Compound; Space group; Case; Theory; Remark; Highest optical phonon frequency at Γ [cm⁻¹]; observed
Na₂ZnTe₂; P2₁/c; -; SevenNet-l3i5 (machine-learned potential); without LO-TO splitting; 182; -
rock salt CeN; -; -; TPSS; without LO-TO splitting; 320; -
CuInTe₂; C2/m; -; PET-MAD-S 1.6 (machine-learned potential); without LO-TO splitting; 145; -
ordered PbSe₀.₅Te₀.₅; P4/mmm; uniaxial strain ε = -0.75% along [110]; GFN1-xTB (tight binding); without LO-TO splitting; 98; -
PtAl₂; Fm3̄m; lattice fixed to that of PtIn₂; DFT-PBE; without LO-TO splitting; 156; -
Ru₂PtAgAl₂; P4mm; -; SevenNet-0 (machine-learned potential); "doubtful: it relaxed to a cell whose proportions differ from the given one's by over 8%; without LO-TO splitting"; 362; -
Nb₂O₅; Pbam; uniaxial strain ε = +0.5% along [010]; DFT-r2SCAN; without LO-TO splitting; 988; unstrained Nb2O5 (H, P2/m): highest zone-centre phonon 995 cm⁻¹ (298 K)
Sc₄InAl₃N₈; C2/m; -; DFT-PBE; without LO-TO splitting; 680; -
TaZrW₂; P2/m; -; DFT-PBEsol; without LO-TO splitting; 230; -
WMo3N4; P2/m; -; PET-OMAD-S (machine-learned potential); without LO-TO splitting; 628; -
ordered Si₀.₅Ge₀.₅; P6₃mc; (112̄0) plane strained biaxially by -1.5%; DFT-PBEsol; without LO-TO splitting; 491; Si0.5Ge0.5 (diamond-type random alloy, Fd-3m): highest zone-centre phonon 490 cm⁻¹ (film, 300 K, Raman scattering)
C; -; sheet, -0.8% biaxial strain in its plane; DFT-PBEsol; without LO-TO splitting; 1637; -
Pb₂ZrTaO₆; P4/mmm; -; MACE-MPA-0 (machine-learned potential); without LO-TO splitting; 602; -
ordered In₀.₅Sc₀.₅N; P3m1; -; MACE-MPA-0 (machine-learned potential); without LO-TO splitting; 587; -
AlB2-type TiB₂; P6/mmm; -; PET-OMAD-S (machine-learned potential); without LO-TO splitting; 886; -
Fe6PtAu; P4/mmm; -; DFT-PBEsol; without LO-TO splitting; 277; -
InBP2; P-4m2; -; DFT-PBE; without LO-TO splitting; 627; -
cubic Laves phase LaAl₂; Fd3̄m; 1.5 GPa; PET-OMAD-S (machine-learned potential); without LO-TO splitting; 321; -
ordered Ga₀.₄Al₀.₆As; I4̄m2; (001) plane strained biaxially by -1.6%; DFT-PBE; without LO-TO splitting; 386; -
GaAlNP; P3m1; -; DFT (LDA); without LO-TO splitting; 707; -
K₄CdP₂; R3̄m; -; DFT-PBEsol; without LO-TO splitting; 344; highest zone-centre phonon 355 cm⁻¹ (powder, far-infrared absorption)
LiMgPdSn; F4̄3m; -; PET-OMat-S (machine-learned potential); without LO-TO splitting; 332; -
ordered W₀.₅Mo₀.₅Si₂; Cmmm; (100) plane strained biaxially by -1.5%; DFT (LDA); without LO-TO splitting; 473; -
BCT-ZnO; -; -; SevenNet-l3i5 (machine-learned potential); without LO-TO splitting; 542; ZnO (P63mc): highest zone-centre phonon 551.7 cm⁻¹ (single crystal, 10 K, inelastic neutron scattering)